Computed values

Compound & Space group & Functional & Volume [Å³/atom] & observed \\
\hline
palladium(II) chloride & P4/mmm & PBE & 33.8 & PdCl2 (Pnnm): volume 23.33 Å³/atom (diffraction) \\